Within GLLB-SC, tetragonal PbSi9 [I-4, #82] (+1.8% [110]/[001] shear strain) is found to have a calculated smallest direct gap of 1.401 eV.
Within rev-vdW-DF2, InB7N8 [Cmm2] (at 2 GPa) is found to have a calculated band gap of 2.38 eV.
Within PBE+D3(BJ), cubic Ag3CuI4 [P-43m, #215] (+2.4% (110) biaxial strain, out-of-plane dimension fixed) (remark: doubtful: it includes the strain energy of another functional's geometry) is found to have an energy relative to the unstrained cell of 23.94 meV/atom.
orthorhombic ordered Si0.5Ge0.5O2 [Cmmm, #65] was studied in GW (G0W0 from PBEsol), where its calculated smallest direct gap equals 5.280 eV.
Within PBE+D2, rhombohedral LiVC2O6 [R32, #155] is found to have a density of states within about 0.2 eV of the Fermi level of 0.473 states/eV per atom, a spin polarisation near the Fermi level of 100 % and a largest spin moment on one atom of 1.565 μB.
Within PET-OMat-S (machine-learned potential), tetragonal Ba2AlTaO6 (barium aluminum tantalate) [P4/mmm, #123] (remark: without LO-TO splitting) is found to have a top optical phonon of 677 cm-1.
orthorhombic NaOH (caustic soda) [Pbcm, #57] was studied in PBEsol+D3, where its calculated smallest direct gap equals 3.632 eV.
dhcp Mg [P63/mmc] was studied in revTPSS, where its density of states within about 0.2 eV of the Fermi level equals 0.431 states/eV per atom.
Within DFT (PBE), monoclinic ordered In0.5Ga0.5N [Cm, #8] is found to have a calculated band gap of 0.48 eV. In the lab, In0.5Ga0.5N (alloy, wurtzite, P63mc) shows a band gap of 1.75 eV (film, 295 K, optical absorption).
trigonal Bi2SbTe3 [P3m1, #156] (-2% isotropic strain within the (0001) plane) was studied in PET-OMAD-S+D3(BJ) (machine-learned potential), where its volume equals 30.4 Å³/atom.
B3 magnesium selenide was studied in r2SCAN+D4, where its energy relative to the P63mc structure equals 0.15 meV/atom.
Within AM05, monoclinic Be3ZnO3S [Pm, #6] is found to have a hole mass (harmonic mean over directions) of 0.582 m_e.
orthorhombic ordered TiSn0.5Ge0.5O4 [Cmm2, #35] was studied in DFT (PBEsol) (remark: doubtful), where its lowest optical phonon at the zone centre (negative if imaginary) equals -32.29 cm⁻¹.
tetragonal Sr2RuTaO6 [P4/mmm, #123] (+0.8% isotropic strain within the (001) plane) was studied in DFT (r2SCAN), where its lattice constant a equals 4.036 Å, its lattice constant c equals 7.954 Å, its density equals 7.091 g/cm³, its mean distance to the nearest neighbour equals 2.126 Å, its shortest distance from Sr to its first shell of neighbours equals 2.680 Å and its longest distance from Sr to its first shell of neighbours equals 2.995 Å.
Within DFT (r2SCAN), MnAu2Al [Fm-3m] is found to have a net moment of 1.01 μB/atom. As measured, it has a saturation moment per atom of 0.775 μB.
Within PET-OMat-S (machine-learned potential), GeS2 [I-42d] (+3% uniaxial strain along [110], other dimensions held) is found to have an energy relative to the unstrained cell of 1.883 meV/atom and a uniaxial stress, positive in tension of 0.758 GPa.
Nb2AsP [Imm2] (-1% biaxial strain in the (001) plane) was studied in AM05, where its volume equals 16.2 Å³/atom.
Within DFT (LDA), monoclinic Ni2Cu3Al [Pm, #6] (+2.4% isotropic strain within the (001) plane) is found to have a calculated band gap of 0.00 eV.
Ga3PAs2 [Imm2] (-0.75% uniaxial strain along [001]) was studied in DFT (PBE), where its lowest optical phonon at the zone centre (negative if imaginary) equals 77.06 cm⁻¹.
Within DFT (PBEsol), rhombohedral GaAlO3 [R3m, #160] (-0.8% isotropic strain within the (11-20) plane) is found to have a mean electron mass of 0.29 m_e.
orthorhombic ordered Hf0.5Zr0.5O2 [Pmmn, #59] (-2% isotropic strain within the (001) plane) was studied in GLLB-SC, where its calculated smallest direct gap equals 7.531 eV.
Within DFT (r2SCAN), Zr2CSn MAX phase [P63/mmc] is found to have a lattice constant a of 3.382 Å, a lattice constant c of 14.61 Å, a density of 7.189 g/cm³ and a mean distance to the nearest neighbour of 2.512 Å. As measured, it has a = 3.358, c = 14.57 Å (211 MAX phase) and a density of 7.16 g/cm³.
CdPtH6 [R-3] was studied in DFT (PBE), where its volume equals 9.6 Å³/atom.
anatase titanium(IV) oxide [I41/amd, #141] (-3% isotropic strain within the (100) plane) was studied in GFN1-xTB (tight binding), where its lowest optical phonon at the zone centre (negative if imaginary) equals -101.7 cm⁻¹.